Calculated properties

With MACE-MPA-0 (machine-learned potential), we obtain for a sheet of Hf4Te3Se5 an E_form of -1.17 eV per atom. Calculations on Te2As2S (space group No. 12) with DFT-PBE (remark: without LO-TO splitting) yield a maximum zone-center phonon frequency (no LO-TO splitting) of 255 1/cm. Calculations on Zn5S4Te (space group I-4m2) with Stillinger-Weber (force field) yield an average volume per atom of 21.7 Å^3/atom. Calculations on the (10-10) surface of wurtzite InN (thickness t = 9.3 Å) with optB88-vdW yield an ionization energy of 5.28 eV. Calculations on Ag2Se (space group P212121) with DFT-PBEsol yield an average volume per atom of 19.1 Å^3/atom. When Ag2Se (P212121) is measured, the volume is 19.86 Å³/atom (290 K, diffraction). With DFT (r2SCAN), we obtain for Ba substituting for Th in ThSbTe (space group P4/nmm) (1 in 8) (remark: doubtful) an electronic density of states near the Fermi level (within about 0.4 eV) of 0.334 states/eV per atom. With DFT-PBEsol, we obtain for the (010) surface of Zr2Ti2CrN5 (space group Immm) (8.7 Å film) a ⟨dNN⟩ of 2.091 angstrom, a height difference between the highest and lowest nuclei in the film of 6.981 angstrom and a smallest interatomic separation of 1.993 angstrom. Calculations on a tin atom occupying an arsenic lattice site in ordered In0.5Ga0.5As0.5Sb0.5 (space group No. 160) (1/7 substitution) with DFT-PBEsol yield an electronic density of states near the Fermi level (within about 0.4 eV) of 0.140 states/eV per atom.